{"formula": "orthorhombic MgZn3O4", "sg": "Amm2, orthorhombic", "case": "-3.6% strain along the [010] axis, no transverse cell relaxation", "xc": "PBEsol", "strain energy per atom [meV per atom]": 10.83, "stress along the uniaxial loading direction (positive for tension) [GPa]": -7.908}
{"formula": "tetragonal TlTe", "sg": "I4/mcm, tetragonal", "case": "(100) in-plane biaxial strain of +1%", "measured": "unstrained TlTe (I4/mcm): volume 32.37 Å³/atom (diffraction)", "xc": "MACE-MPA-0 (machine-learned potential)", "cell volume per atom [Å3/atom]": 35.1}